Calculated properties

Compound  Symmetry  System  lab value  Method  Remark  Result
WReSe4  -  sheet  -  LDA  -  density of states within about 0.2 eV of the Fermi level 0.374 states/eV per atom
Au  -  at a pressure of 12 GPa  Au (Fm-3m) at ambient pressure: plasma energy 8.45 eV (Drude fit to optical data)  r²SCAN  -  density of states within about 0.2 eV of the Fermi level 0.254 states/eV per atom; mean Fermi velocity 14.64 10⁵ m/s; Drude plasma energy (mean over directions) 9.532 eV; resistivity times mean free path, ρλ (mean over directions) 8.042 10⁻¹⁶ Ω m²
TiTaCSi  R3m  -  -  GGA-PBE  -  density of states within about 0.2 eV of the Fermi level 0.588 states/eV per atom; mean Fermi velocity 4.359 10⁵ m/s
Al  -  at a pressure of 4 GPa  Al (Fm-3m) at ambient pressure: plasma energy 15.2 eV (from fit of measured dielectric function to free-electron model, optical), product of resistivity and mean free path 7.6 10⁻¹⁶ Ω m² (single crystal, by Fuchs' model, residual resistivity against thickness)  AM05  -  density of states within about 0.2 eV of the Fermi level 0.377 states/eV per atom; mean Fermi velocity 14.65 10⁵ m/s; Drude plasma energy (mean over directions) 12.34 eV; resistivity times mean free path, ρλ (mean over directions) 5.039 10⁻¹⁶ Ω m²
LaCd₂Ge₂  P3̄m1  -  -  GGA-PBEsol  -  density of states within about 0.2 eV of the Fermi level 0.471 states/eV per atom; Drude plasma energy (mean over directions) 4.691 eV; Drude plasma energy (in the basal plane) 4.605 eV; Drude plasma energy (along c) 4.860 eV; resistivity times mean free path, ρλ (mean over directions) 15.39 10⁻¹⁶ Ω m²; resistivity times mean free path, ρλ (in the basal plane) 15.90 10⁻¹⁶ Ω m²
LiMnBi2  P4/nmm  -  -  GGA-PBE  not the ground state  density of states within about 0.2 eV of the Fermi level 0.659 states/eV per atom; spin polarisation near the Fermi level -21.53 %; largest spin moment on one atom 3.794 μB
BaIn4Si3  P4/mmm  -  -  LDA  -  density of states within about 0.2 eV of the Fermi level 0.468 states/eV per atom
Ti₂Fe₄SnC  P4/mmm  -  -  revTPSS  doubtful  density of states within about 0.2 eV of the Fermi level 0.151 states/eV per atom
Fe₂PtCo  I4/mmm  -  -  GGA-PBEsol  -  density of states within about 0.2 eV of the Fermi level 1.032 states/eV per atom; mean Fermi velocity 3.187 10⁵ m/s; spin polarisation near the Fermi level -39.45 %; largest spin moment on one atom 2.632 μB
BaNi2GeAs  C2/m  -  -  GGA-PBE  -  density of states within about 0.2 eV of the Fermi level 0.650 states/eV per atom
ZrTe₂  P3̄m1  +2.25% biaxial strain parallel to (0001), zero out-of-plane strain  -  optB88-vdW  -  density of states within about 0.2 eV of the Fermi level 0.250 states/eV per atom; mean Fermi velocity 3.528 10⁵ m/s; energy relative to the unstrained cell 9.744 meV/atom; mean in-plane stress, positive in tension 2.059 GPa
Mn₂SnS₄  Cmmm  -  -  GGA-PBEsol  doubtful  density of states within about 0.2 eV of the Fermi level 0.101 states/eV per atom
NbMoCN  C2  -2% (001) biaxial strain  -  LDA  -  density of states within about 0.2 eV of the Fermi level 0.172 states/eV per atom
Ru₃Cu₃Al₂  R3̄m  -  -  r²SCAN  -  density of states within about 0.2 eV of the Fermi level 0.666 states/eV per atom
CdRuPSb  R3m  -  -  r²SCAN  -  density of states within about 0.2 eV of the Fermi level 0.479 states/eV per atom; mean Fermi velocity 6.830 10⁵ m/s
WC-type NbN  P6̄m2  -  -  GGA-PBE  -  density of states within about 0.2 eV of the Fermi level 0.123 states/eV per atom
TaNbP2  Imm2  -  -  GGA-PBEsol  -  density of states within about 0.2 eV of the Fermi level 0.181 states/eV per atom; mean Fermi velocity 3.640 10⁵ m/s
AuCu3-type LaPd₃  -  -  -  GGA-PBE  doubtful  density of states within about 0.2 eV of the Fermi level 0.250 states/eV per atom; mean Fermi velocity 7.238 10⁵ m/s
RhCo3  Pmm2  -  -  GGA-PBE  -  density of states within about 0.2 eV of the Fermi level 1.057 states/eV per atom; mean Fermi velocity 2.870 10⁵ m/s; spin polarisation near the Fermi level -36.71 %; largest spin moment on one atom 1.786 μB
BiRuO3  R3c  +1% biaxial strain in the (11-20) plane  -  GGA-PBE  -  density of states within about 0.2 eV of the Fermi level 0.644 states/eV per atom
RhNi2Cu2  I4/mmm  on the lattice of CoNi2Cu2  -  vdW-DF-C09  -  density of states within about 0.2 eV of the Fermi level 1.332 states/eV per atom; spin polarisation near the Fermi level -45.51 %; largest spin moment on one atom 0.475 μB
NbAsBr  -  sheet  -  GGA-PBEsol  -  density of states within about 0.2 eV of the Fermi level 1.027 states/eV per atom
PdPt3Te4  Cm  +1% biaxial strain in the (010) plane  -  LDA  -  density of states within about 0.2 eV of the Fermi level 0.518 states/eV per atom; energy relative to the unstrained cell 1.326 meV/atom; mean in-plane stress, positive in tension 0.919 GPa
Ag3Ga  Pm-3m  -  -  LDA  -  density of states within about 0.2 eV of the Fermi level 0.300 states/eV per atom; mean Fermi velocity 11.63 10⁵ m/s